Calculated properties

Calculations on γ-trisilicon tetranitride (Fd-3m, no. 227) with PBE+D3 yield a calculated smallest direct gap of 3.422 eV. In experiments on it, the band gap is 4.8 eV (cubic spinel, powder, soft X-ray absorption and emission spectroscopy). With r2SCAN meta-GGA, we obtain for sodium ferrite (R-3m, no. 166) a largest spin moment on one atom of 3.852 μB. When NaFeO2 (β, Pna21) is measured, the ordered moment is 4.2 μB (for Fe, 290 K). Calculations on La2 Mn2 O3 Se2 (I4/mmm, no. 139) with DFT (PBEsol) (remark: doubtful: the gap is so narrow that the bands may be crossed or inverted) yield a calculated band gap of 0.13 eV. Experiment gives La2 Mn2 O3 Se2 (I4/mmm) an optical gap of 1.38 eV (powder, absorption onset). Calculations on a sheet of ZrPtS2Se2 (+1.5% uniaxial strain in its plane, at right angles to a shortest lattice vector) with revPBE yield a hole mass (harmonic mean over directions) of 0.364 m_e. Calculations on B3P2As (Cm) with GFN1-xTB (tight binding) (remark: without LO-TO splitting) yield a top optical phonon of 768 cm⁻¹. With PET-OMAD-S (machine-learned potential), we obtain for Ba2 O6 Sn1 Ti1 (P4/mmm, no. 123) (biaxially strained by +2% in the (001) plane) a volume of 13.7 Å³ per atom. With PET-OMat-S (machine-learned potential), we obtain for Ge2 Th3 (P4/mbm, no. 127) (remark: without LO-TO splitting) a top optical phonon of 172 cm⁻¹. Calculations on Sc2GaAlS5O (Cm) with DFT (PBEsol) yield a volume of 18.2 Å³ per atom. Calculations on cubic Ba2BiTaO6 (Fm-3m) (-1% uniaxial strain along [001]) with HSE06@PBE yield a calculated smallest direct gap of 3.830 eV. In the lab, Ba2BiTaO6 (R-3) shows a band gap of 3.2 eV (film, 40 nm, optical absorption). With DFT (PBEsol), we obtain for Ir1 O6 Pb2 Sr1 (Fm-3m, no. 225) (at 12 gigapascals) a volume of 13.7 Å³ per atom. Calculations on Ga2 N5 Sc3 (I4/mmm, no. 139) with DFT (PBE) yield a calculated smallest direct gap of 0.280 eV. With r2SCAN meta-GGA, we obtain for hafnium germanate (P-4m2, no. 115) (constrained to the HfVO$_{4}$ lattice) (remark: doubtful) a hole mass (harmonic mean over directions) of 1.939 m_e. Calculations on In2 O8 P1 V1 (Amm2, no. 38) (+3.6% biaxial (001) strain at constant perpendicular cell length) with HSEsol yield a calculated band gap of 4.18 eV. Calculations on 6H-SiC (P63mc) with r2SCAN meta-GGA (remark: doubtful: it includes the strain energy of another functional's geometry) yield an energy of formation of -0.36 eV per atom. In the lab, SiC (P63mc) shows a formation enthalpy of -65.2 kJ/mol (6H, 298 K). With PET-OMat-S (machine-learned potential), we obtain for Ge1 N8 Si4 Zr1 (Pm, no. 6) (remark: without LO-TO splitting) a top optical phonon of 1037 cm⁻¹. With PET-OMAD-S (machine-learned potential), we obtain for Ge1 N2 O1 Si1 (Cc, no. 9) (biaxially strained by -3% in the (001) plane) an energy relative to the unstrained cell of 15.24 meV/atom and a mean in-plane stress, positive in tension of -6.369 GPa. With PBE0, we obtain for Mo1 Se3 Te1 W1 (P3m1, no. 156) a calculated band gap of 1.74 eV. With DFT (PBEsol), we obtain for Ga1 N2 Sc1 (P4/mmm, no. 123) a volume of 10.5 Å³ per atom. With PET-OMat-S (machine-learned potential), we obtain for WC2SiO8 (Pm) a lowest optical phonon at the zone centre (negative if imaginary) of -638.7 cm⁻¹. With PET-MAD-S 1.6 (machine-learned potential), we obtain for Cu2 In2 S1 Se3 (C2, no. 5) a volume of 23.7 Å³ per atom. Calculations on Ag2 Cu1 Sn1 (Pm, no. 6) (under uniaxial strain of +1.6% in the [010] direction, other dimensions fixed) with DFT (PBE) yield a density of states within about 0.4 eV of the Fermi level of 0.263 states/eV per atom, an energy relative to the unstrained cell of 1.623 meV/atom and a uniaxial stress, positive in tension of 1.823 GPa. With PET-OMat-S (machine-learned potential), we obtain for Al1 Ga1 In1 P3 (P3m1, no. 156) (biaxially strained by -1% in the (0001) plane) an energy relative to the unstrained cell of 2.210 meV/atom and a mean in-plane stress, positive in tension of -1.588 GPa. With HSE06 hybrid DFT, we obtain for KCuH3 (I4/mcm) (+2.4% uniaxial strain along [110], other dimensions held) a calculated band gap of 0.00 eV. Calculations on Hf2Ti2VN5 (R3m) with TPSS (remark: doubtful: it includes the strain energy of another functional's geometry) yield an energy of formation of -1.64 eV per atom.